Computed values

Task: estimate the r2SCAN+rVV10 result for AgCuAl2 (P-6m2).
Answer: theoretical E_gap 0.00 eV

Task: estimate the r2SCAN result for HfMoN2 (P-6m2).
Answer: density of electronic states g(E) within roughly 0.2 eV on either side of the Fermi level 0.548 states/eV per atom

Q: What does PET-OMat-S+D3(BJ) (machine-learned potential) give for Ba2BiSbO6 (Fm-3m) (+2.4% biaxial strain in the (001) plane)?
A: The energy relative to the unstrained structure is 14.65 meV atom⁻¹ and the average in-plane stress (tensile positive) is 5.816 GPa.

Task: estimate the PBE+D3(BJ) result for In2SeS (P63mc).
Answer: minimum optical phonon frequency ω_min at the Γ point (imaginary modes negative) 19.75 cm-1

Q: What does PBE give for CdIn (Pmmn) (-4.5% biaxial strain in the (001) plane, other dimensions held)?
A: The density of electronic states g(E) within roughly 0.2 eV on either side of the Fermi level is 0.373 states/eV per atom.

Q: What does r2SCAN give for K3Cl2I (P-6m2)?
A: The harmonic mean of the directional hole effective masses is 1.056 m_0.

Task: estimate the PET-OMAD-S (machine-learned potential) result for BC8 Si (+2% biaxial strain in the (001) plane).
Answer: energy relative to the unstrained structure 7.400 meV atom⁻¹ and average in-plane stress (tensile positive) 3.277 GPa

Task: estimate the PET-OMat-S (machine-learned potential) result for ordered Ge0.5Si0.5S2 (I-4) (-1.5% uniaxial strain along [001]).
Answer: minimum optical phonon frequency ω_min at the Γ point (imaginary modes negative) 95.26 cm-1

Task: estimate the PBE+D3(BJ) result for VSSe (P-6m2) (spins ferromagnetic).
Answer: cell volume per atom 17.8 Å3/atom

Task: estimate the PBEsol0 result for ordered Ga0.5Al0.5N (P3m1).
Answer: theoretical smallest direct gap 4.796 eV

Task: estimate the PBEsol result for RuCo2PtSi8 (P4/mmm) (remark: doubtful: it includes the strain energy of another functional's geometry).
Answer: E_form -0.51 eV per atom

Task: estimate the HSE06@PBE result for ordered Ga1.5Al0.5O3 (Cm) (+1.5% uniaxial strain along [001]).
Answer: theoretical smallest direct gap 4.274 eV
Measurements on Ga1.5Al0.5O3 (alloy, monoclinic beta, C2/m) find a band gap of 5.15 eV (film, XPS energy loss onset).

Task: estimate the PBE+D3(BJ) result for ordered ZnIn0.5Al1.5O4 (R-3m) (+3.6% shear strain between [1-100] and [0001]).
Answer: electron effective mass m* 0.30 m_0

Q: What does r2SCAN+rVV10 give for BaK2S2 (P-3m1)?
A: The electron effective mass m* is 0.36 m_0.

Task: estimate the AM05 result for Ni (Fm-3m).
Answer: compression modulus 228 GPa
Measurements on it find a bulk modulus of 177.3 GPa (fcc).

Q: What does PBE give for L12 PtNi3 (Pm-3m) (at 6 GPa)?
A: The lattice parameter a is 3.621 Å, the density is 12.98 g cm⁻³, the mean nearest-neighbor separation is 2.561 Å, the shortest Pt nearest-neighbour distance is 2.561 Å, the maximum distance from Pt to its first-shell neighbors is 2.561 Å and the volume change is -2.690 %.
In the lab, PtNi3 (Pm-3m) at ambient pressure shows a = 3.646 Å (295 K).

Q: What does PBEsol give for ordered Nb0.5Ta0.5Si0.5Ge0.5 (Pmmm)?
A: The density of electronic states g(E) within roughly 0.2 eV on either side of the Fermi level is 0.476 states/eV per atom and the mean Fermi velocity ⟨v_F⟩ is 7.122 10⁵ m/s.

Task: estimate the MACE-MPA-0 (machine-learned potential) result for Ru2GeSi (Pmn21).
Answer: cell volume per atom 14.4 Å3/atom

Task: estimate the PBE result for Ti2SeTe3 (P3m1) (remark: doubtful: it includes the strain energy of another functional's geometry).
Answer: E_form -0.72 eV per atom

Task: estimate the r2SCANh result for NaMnAs (P4/nmm).
Answer: theoretical smallest direct gap 1.922 eV and largest local magnetic moment (spin contribution) 4.120 μB
In the lab, NaMnAs (P4/nmm) shows an ordered moment of 4.01 μB (powder, for Mn, 14 K, neutron diffraction).

Task: estimate the PBEsol result for ScZnInO4 (R3m) (+1.5% biaxial strain in the (0001) plane).
Answer: cell volume per atom 12.8 Å3/atom

Task: estimate the PBEsol result for MnB2 (P6/mmm) (+0.75% biaxial strain in the (0001) plane).
Answer: density of electronic states g(E) within roughly 0.4 eV on either side of the Fermi level 0.267 states/eV per atom, largest local magnetic moment (spin contribution) 2.150 μB, energy relative to the unstrained structure 1.240 meV atom⁻¹ and average in-plane stress (tensile positive) 4.655 GPa
When unstrained MnB2 (P6/mmm) is measured, the ordered moment is 2.6 μB (for Mn, 77 K).

Task: estimate the PBE result for ordered Na0.4Li0.6F (I4/mmm) (+3% biaxial strain in the (001) plane).
Answer: electron effective mass m* 0.75 m_0

Q: What does PBE give for pyrite-type RuO2?
A: The E_form is -0.98 eV per atom.
In the lab, RuO2 (P42/mnm) shows a formation enthalpy of -305 kJ/mol.

Task: estimate the PET-OMat-S (machine-learned potential) result for ordered ZnSe0.875Te0.125 (R3m) (remark: without LO-TO splitting).
Answer: top zone-centre optical mode 227 cm-1

Q: What does PBE+U give for FeAs2O6 (Pmna)?
A: The cell volume per atom is 17.6 Å3/atom.

Q: What does PBE give for ScGaAl2As4 (P4/mmm)?
A: The theoretical E_gap is 0.00 eV.

Task: estimate the Stillinger-Weber (force field) result for zinc-blende GaN (F-43m) (+1.6% biaxial strain in the (001) plane).
Answer: energy relative to the unstrained structure 5.880 meV atom⁻¹ and average in-plane stress (tensile positive) 5.063 GPa

Q: What does PBE give for TiSiC2 (R3m)?
A: The minimum optical phonon frequency ω_min at the Γ point (imaginary modes negative) is 170.1 cm-1.

Q: What does PBE give for a two-dimensional structure of MnGaAlSe4?
A: The theoretical E_gap is 0.00 eV.

Task: estimate the PET-OMat-S (machine-learned potential) result for PtCuOSe (R3m).
Answer: minimum optical phonon frequency ω_min at the Γ point (imaginary modes negative) 114.2 cm-1

Q: What does PBE give for InAu2Sb3 (Imm2) (on the lattice of InGa2Sb3)?
A: The theoretical E_gap is 0.00 eV.